DFT results

We ran rVV10 on C14H4S12 in P-1 and found that its formation energy is 0.2 eV per atom.
We ran BEEF-vdW on intermetallic TiNb in Pmm2 and found that its volume is 18 Å³ per atom.
We ran GGA-PBEsol on weberite-type NbLa3O7 in Pnma (+1.2% biaxial strain in the (100) plane) (remark: doubtful) and found that its mean electron effective mass is 1.50 electron masses.
We ran GGA-PBEsol on Ga2SnTe in I-42d and found that its formation energy is -0.1 eV per atom.
When intermetallic Ni5Pd in P4/mmm (spins ferromagnetic) is calculated with MS-B86bl (remark: doubtful: it includes the strain energy of another functional's geometry), the formation energy is 0.0 eV per atom.
When K2CsAsO4 in I-42m is calculated with GGA-PBEsol, the bulk modulus is 34 GPa.
We ran PET-OMat-S+D3(BJ) (machine-learned potential) on GeGaBiSe in P3m1 (on the lattice of GeGaSbSe) and found that its shear modulus (Hill average) is 18.65 GPa, its Young's modulus (Hill average) is 48.42 GPa, its elastic constant C11 is 79.15 GPa, its elastic constant C12 is 27.90 GPa, its elastic constant C13 is 27.07 GPa and its elastic constant C33 is 48.26 GPa.
When BaGe7P12 in R-3 (+2% biaxial strain in the (0001) plane) is calculated with MACE-MPA-0 (machine-learned potential), the volume is 22 Å³ per atom.
When ordered GaSe0.75S0.25 in P63mc (+2.4% uniaxial strain along [1-100]) is calculated with HSE06+D3(BJ), the calculated band gap is 1.7 eV.
When intermetallic Ti3Ru in Fm-3m is calculated with PET-OMat-S (machine-learned potential), the shear modulus (Hill average) is 26.50 GPa, the Young's modulus (Hill average) is 74.55 GPa, the energy relative to the Immm structure is 120.8 meV/atom, the Poisson's ratio (Hill average) is 0.407, the longitudinal speed of sound in a polycrystal is 5.095 km/s and the transverse speed of sound in a polycrystal is 2.020 km/s.
When HfZr2VN4 in Cm is calculated with GGA-PBEsol, the lattice constant a is 5.458 Å, the lattice constant b is 3.154 Å, the lattice constant c is 10.30 Å, the density is 8.898 g/cm³, the mean distance to the nearest neighbour is 2.197 Å and the β of the conventional cell is 100.1 °.
When CdAl2HfO6 (cadmium aluminum hafnium oxide) in P-6m2 is calculated with mBEEF, the volume is 12 Å³ per atom.
When intermetallic LaPt4CuGa2 in C2/m (+0.75% biaxial strain in the (001) plane) is calculated with SevenNet-l3i5 (machine-learned potential), the energy relative to the unstrained cell is 1.234 meV/atom and the mean in-plane stress, positive in tension is 1.475 GPa.
When Mg2NiO3 in P-3m1 is calculated with rigid-ion Morse (force field), the lowest optical phonon at the zone centre (negative if imaginary) is 168.4 cm⁻¹.
We ran GGA-PBEsol on NaLi2MoF6 (sodium lithium molybdenum fluoride) in R-3 and found that its volume is 12 Å³ per atom.
When ZnO in Pm-3m is calculated with HSE (remark: doubtful: it includes the strain energy of another functional's geometry), the formation energy is -0.8 eV per atom. Measurements on ZnO (P63mc) find a formation enthalpy of -1.803 eV/atom (powder, 298 K, inactive, BET 0.5 m2/g).
When intermetallic AuCu2Li in I-4m2 (+2.4% biaxial strain in the (110) plane) is calculated with DFT-LDA, the density of states within about 0.2 eV of the Fermi level is 0.266 states/eV per atom and the mean Fermi velocity is 9.716 10⁵ m/s.
We ran GGA-PBEsol on Cr2La2CSi2 in I4/mmm (at 2 GPa) and found that its volume is 17 Å³ per atom.
When RbNbP2O8 in C2/m is calculated with GGA-PBEsol, the formation energy is -2.5 eV per atom.
When Pd3Ni2 in C2/c (spins ferromagnetic) is calculated with HSE, the density of states within about 0.2 eV of the Fermi level is 0.312 states/eV per atom, the spin polarisation near the Fermi level is -37.27 % and the largest spin moment on one atom is 1.515 μB.
We ran GGA-PBEsol on Al5PAs3Sb in C2 (C2 order with 50% unlike pairs) and found that its mean electron effective mass is 0.33 electron masses.
When LaAlSe2 (lanthanum aluminum selenide) in Cm is calculated with evGW0@r2SCAN, the calculated smallest direct gap is 2.049 eV and the median energy of the optical transitions is 5.434 eV.
When C8H8BrNO2 in P21 (at 4 GPa) is calculated with r2SCAN+D3(BJ), the lattice constant a is 3.507 Å, the lattice constant b is 8.887 Å, the lattice constant c is 11.21 Å, the density is 2.224 g/cm³, the mean distance to the nearest neighbour is 1.181 Å and the shortest distance from N to its first shell of neighbours is 1.007 Å. In experiments on C8H8BrNO2 (P21), a = 3.985, b = 9.108, c = 12.141 Å (single crystal, 296 K, single-crystal X-ray diffraction, on the paper's own axes).
We ran PET-MAD-S 1.6+D3(BJ) (machine-learned potential) on IrSeF in P3m1 and found that its elastic constant C44 is 20.39 GPa and its Poisson's ratio (Hill average) is 0.280.